First-principles data

Task: estimate the RPA@r²SCAN result for TiZn2Al (space group P4/mmm).
Answer: formation energy -0.3 eV per atom

Task: estimate the DFT (r2SCAN) result for Ni₂AgCuIn₂ (space group P3m1, trigonal) ((112̄0)-plane biaxial strain: -2%) (remark: doubtful).
Answer: strain energy 7.075 meV/atom

Task: estimate the MS1 result for CaZr₂Pd₂ (space group I4/mmm, tetragonal).
Answer: mean atomic volume 23 Å3/atom

Q: What does r²SCAN+D4 give for Mg₂In₃GaO₈ (space group R3̄m, rhombohedral)?
A: The lowest optical-branch frequency at the BZ center (negative for an imaginary mode) is 88.67 cm⁻¹, the mean electronic dielectric constant ε_∞ is 3.620, the mean long-wavelength refractive index is 1.903 and the birefringence (n_e − n_o) is 0.003.

Task: estimate the DFT (r2SCAN) result for GaAl₂BP₄ (space group Pm, monoclinic) (remark: without LO-TO splitting).
Answer: highest optical phonon frequency at Γ 652 cm⁻¹

Q: What does DFT (r2SCAN) give for TiMoSi₂ (space group Pmn2₁, orthorhombic) (remark: doubtful: the average over energy may be far from the value at the Fermi level itself, and can even change the other way)?
A: The electronic DOS in a window of about ±0.2 eV centered on the Fermi energy is 0.443 states/eV per atom.

Q: What does DFT (r2SCAN) give for CrNi₄ (space group I4/m, tetragonal)?
A: The lowest optical-branch frequency at the BZ center (negative for an imaginary mode) is 209.8 cm⁻¹.

Q: What does DFT (PBEsol) give for IrCu2Al (space group P2/m)?
A: The bulk modulus K is 200 GPa.

Task: estimate the WC result for cubic BAs (space group F-43m) (+1% biaxial strain in the (110) plane).
Answer: calculated energy band gap 1.0 eV
As measured, unstrained BAs (cubic (zinc blende), F-43m) has a band gap of 1.82 eV (single crystal, 300 K, UV-visible absorption).

Q: What does DFT (PBEsol) give for CrNi5 (space group Cmmm)?
A: The mean atomic volume is 10 Å3/atom.

Task: estimate the PET-MAD-S 1.6 (machine-learned potential) result for Zr₄B₂SnGe (space group P6̄m2, hexagonal).
Answer: bulk modulus K 103 GPa

Q: What does DFT (r2SCAN) give for β-Ti3Au (space group Pm-3n)?
A: The lowest optical-branch frequency at the BZ center (negative for an imaginary mode) is 106.2 cm⁻¹.

Task: estimate the DFT (r2SCAN) result for Sr₂Li₂HfSe₅ (space group C2/m, monoclinic).
Answer: mean atomic volume 25 Å3/atom

Q: What does DFT (r2SCAN) give for SrRhGeSi₂ (space group I4mm, tetragonal)?
A: The ρ_0λ along c is 16.90 10⁻¹⁶ Ω m².

Q: What does hybrid DFT (HSE06) give for Na3LiH4S4 (space group P1) (on the lattice of Na3LiH4Se4)?
A: The calculated smallest valence-to-conduction band gap at the same k-point is 4.237 eV.

Q: What does hybrid DFT (HSE06) give for MoSi2-type Ti₂Pd (space group I4/mmm, tetragonal) (-2.25% axial strain in the [100] direction)?
A: The mean atomic volume is 16 Å3/atom.
When unstrained Ti2Pd (I4/mmm) is measured, the volume is 16.00 Å³/atom (diffraction).

Task: estimate the DFT (PBEsol) result for ZnSiN2 (space group R-3m) (+2.4% uniaxial strain along [0001]).
Answer: calculated energy band gap 2.2 eV

Task: estimate the hybrid DFT (HSE06) result for ScMnAsO (space group P4/nmm) (+0.5% biaxial strain in the (001) plane).
Answer: electronic DOS in a window of about ±0.2 eV centered on the Fermi energy 0.144 states/eV per atom, spin polarization near E_F 15.89 %, largest single-site spin moment (m_max) 4.395 Bohr magnetons, strain energy 0.413 meV/atom and mean biaxial stress (tension positive) 0.863 GPa

Q: What does DFT (PBEsol) give for ZrTiMoN₃ (space group Imm2, orthorhombic)?
A: The lowest optical-branch frequency at the BZ center (negative for an imaginary mode) is -113.7 cm⁻¹.

Q: What does SOGGA give for Ba4Sn3O10 (space group I4/mmm)?
A: The calculated smallest valence-to-conduction band gap at the same k-point is 1.908 eV.

Task: estimate the hybrid DFT (HSE06) result for Sc2CoIn (space group P4/mmm).
Answer: electronic DOS in a window of about ±0.2 eV centered on the Fermi energy 0.368 states/eV per atom, spin polarization near E_F -6.91 % and largest single-site spin moment (m_max) 1.821 Bohr magnetons

Q: What does WC give for SrTiCl6 (space group R-3m) (remark: doubtful: it relaxed to a cell whose proportions differ from the given one's by over 8%)?
A: The formation energy is -1.9 eV per atom.

Q: What does DFT (PBEsol) give for BaInP (space group P3m1, trigonal)?
A: The calculated smallest valence-to-conduction band gap at the same k-point is 0.788 eV.

Task: estimate the DFT (r2SCAN) result for FeCo (space group Amm2) (remark: doubtful: it relaxed to a cell whose proportions differ from the given one's by over 8%).
Answer: mean atomic volume 11 Å3/atom
As measured, FeCo (Pm-3m) has a volume of 11.66 Å³/atom (diffraction).

Task: estimate the DFT (PBEsol) result for Mo5Pt (space group Cmmm) (remark: without LO-TO splitting).
Answer: highest optical phonon frequency at Γ 242 cm⁻¹

Task: estimate the DFT (PBEsol) result for CoB (space group Cmcm, orthorhombic) (+1.12% shear deformation between [010] and [100]).
Answer: lowest optical-branch frequency at the BZ center (negative for an imaginary mode) 202.7 cm⁻¹

Q: What does DFT (PBEsol) give for NbCuZn₂ (space group P4/mmm, tetragonal)?
A: The intrinsic resistivity at 300 K is 9 μΩ·cm.

Q: What does DFT (PBEsol) give for HfTiMnNi (space group P4mm, tetragonal)?
A: The electronic DOS in a window of about ±0.2 eV centered on the Fermi energy is 0.752 states/eV per atom, the Fermi-surface average of v_F is 3.254 10⁵ m/s, the polycrystalline shear modulus in the Voigt-Reuss-Hill approximation is 58.83 GPa, the Young's modulus (Voigt–Reuss–Hill average) is 159.0 GPa, the elastic constant C11 is 291.7 GPa and the elastic constant C12 is 109.5 GPa.

Q: What does PBEsol+D4 give for AlAs ((111)-plane biaxial strain: -1%)?
A: The calculated smallest valence-to-conduction band gap at the same k-point is 2.091 eV.
Measurements on unstrained AlAs (zincblende, F-43m) find a smallest direct gap of 3.02 eV (300 K).

Task: estimate the r²SCAN+rVV10 result for HfMo₃Se₂Te₆ (space group P3m1, trigonal).
Answer: electronic DOS in a window of about ±0.4 eV centered on the Fermi energy 0.211 states/eV per atom

Task: estimate the DFT (PBEsol) result for La₂GeMoO₈ (space group I4̄, tetragonal) ((001)-plane biaxial strain: +2.4%).
Answer: mean atomic volume 14 Å3/atom

Task: estimate the DFT (r2SCAN) result for Ga₄SnSb₂Te (space group I4̄2m, tetragonal).
Answer: lowest optical-branch frequency at the BZ center (negative for an imaginary mode) 54.91 cm⁻¹, average lattice thermal conductivity at 300 K 13.55 W/m·K, phonon thermal conductivity κ_ph in the plane normal to c at 300 K 13.93 W/m·K and average lattice thermal conductivity of the isotopically pure crystal at 300 K 13.84 W/m·K